DFT results

formula	symmetry	system	functional	remark	result	experimental value
C12H30I4N2	C2/m	at 1.5 GPa	r2SCAN meta-GGA	doubtful	hole eff. mass (directional harmonic avg.) 4.269 m_0	-
InScS2	P6_3/mmc	+1% biaxial strain in the (10-10) plane, other dimensions held	DFT-LDA	-	hole eff. mass (directional harmonic avg.) 0.294 m_0	-
ScGeBiTe4	-	2D sheet, +1% biaxial strain in its plane	DFT-LDA	-	hole eff. mass (directional harmonic avg.) 0.522 m_0	-
Al5PAs3Sb	Imm2	-	optB86b-vdW	doubtful	hole eff. mass (directional harmonic avg.) 0.268 m_0	-
Bi2Si3S9	P63/m	-	TASK	-	hole eff. mass (directional harmonic avg.) 3.346 m_0	-
C6H4F4I2N2	P-1	-	r2SCAN+D3(BJ)	doubtful	hole eff. mass (directional harmonic avg.) 1.304 m_0	-
PdBa2S	R-3m	-	DFT (PBEsol)	doubtful	hole eff. mass (directional harmonic avg.) 0.396 m_0	-
W2MoS5Te	P3m1	-	DFT-LDA	-	hole eff. mass (directional harmonic avg.) 1.028 m_0	-
C18H16S2	P2_1/c	at 1.5 GPa	r2SCAN+rVV10	doubtful	hole eff. mass (directional harmonic avg.) 2.889 m_0	-
AlInP2	P3m1	on the lattice of InAlAs2	AK13	-	hole eff. mass (directional harmonic avg.) 0.408 m_0	-
AgCuSbO3	Pc	-	r2SCAN meta-GGA	doubtful	hole eff. mass (directional harmonic avg.) 3.885 m_0	-
Zr2PbBaO6	Amm2	-	SCAN	-	hole eff. mass (directional harmonic avg.) 1.656 m_0	-
InCd2LiSe4	I-42m	-	r2SCAN meta-GGA	-	hole eff. mass (directional harmonic avg.) 0.381 m_0	-
rutile SnO2	P4_2/mnm	-	r2SCAN meta-GGA	-	hole eff. mass (directional harmonic avg.) 1.426 m_0	-
Zn4HgS2Te3	Cm	-0.75% biaxial strain in the (001) plane	DFT (PBEsol)	-	hole eff. mass (directional harmonic avg.) 0.155 m_0; E_strain 0.848 meV atom⁻¹; mean in-plane normal stress in the tension-positive convention -0.629 GPa	-
2H β-CuCNS	-	-	DFT (PBEsol)	-	hole eff. mass (directional harmonic avg.) 0.717 m_0	-
InBiOS2	P4/nmm	-	BEEF-vdW	doubtful	hole eff. mass (directional harmonic avg.) 1.182 m_0	-
Pb4BaTe5	Immm	-	r2SCAN meta-GGA	doubtful	hole eff. mass (directional harmonic avg.) 0.190 m_0	-
CrTeBr	C2/m	-	DFT-LDA	doubtful: the gap is so narrow that the bands may be inverted	hole eff. mass (directional harmonic avg.) 0.575 m_0	-
HfSi2O6	C222	-	DFT (PBEsol)	doubtful	hole eff. mass (directional harmonic avg.) 1.982 m_0	-
Ge2Sn2Se3Te	Amm2	-	r2SCAN+rVV10	-	hole eff. mass (directional harmonic avg.) 0.144 m_0	-
AlScAg2S2Te2	C2	-	r2SCAN meta-GGA	-	hole eff. mass (directional harmonic avg.) 0.869 m_0	-
CO2 phase I	-	-	HSE06+D3	doubtful	hole eff. mass (directional harmonic avg.) 5.045 m_0	-
Rh3Li2NaS6	R-3	+0.8% uniaxial strain along [0001]	r2SCAN meta-GGA	-	hole eff. mass (directional harmonic avg.) 1.342 m_0; E_strain 0.264 meV atom⁻¹; longitudinal stress in uniaxial tension (+) or compression (−) 0.638 GPa	-
Na2Li2CaBi2	R-3m	-	optB88-vdW	-	hole eff. mass (directional harmonic avg.) 0.144 m_0	-
Rb2PbI4	C2/m	-	DFT (PBEsol)	-	hole eff. mass (directional harmonic avg.) 1.226 m_0	-
ZnGeO3	P2_1/m	-	rev-vdW-DF2	doubtful	hole eff. mass (directional harmonic avg.) 2.138 m_0	-
Cu2PbO2	I4_1/amd	-	DFT (PBEsol)	doubtful	hole eff. mass (directional harmonic avg.) 0.940 m_0	-
TiAl2BaO6	R3	R3 order with 67% unlike pairs	r2SCAN meta-GGA	doubtful	hole eff. mass (directional harmonic avg.) 2.243 m_0	-
cubic PbCsBr3	Pm-3m	+0.5% uniaxial strain along [110]	DFT (PBEsol)	-	hole eff. mass (directional harmonic avg.) 0.131 m_0; E_strain 0.038 meV atom⁻¹; longitudinal stress in uniaxial tension (+) or compression (−) 0.070 GPa	unstrained PbCsBr3 (Pnma): hole mass 0.26 m_e (angle-resolved photoelectron spectroscopy)
SeO2	Pmc2_1	-	r2SCAN+D3(BJ)	-	hole eff. mass (directional harmonic avg.) 2.350 m_0; median energy of optical excitations 7.241 eV	-
WMgN2	P6_3/mmc	-	AM05	-	hole eff. mass (directional harmonic avg.) 0.365 m_0	-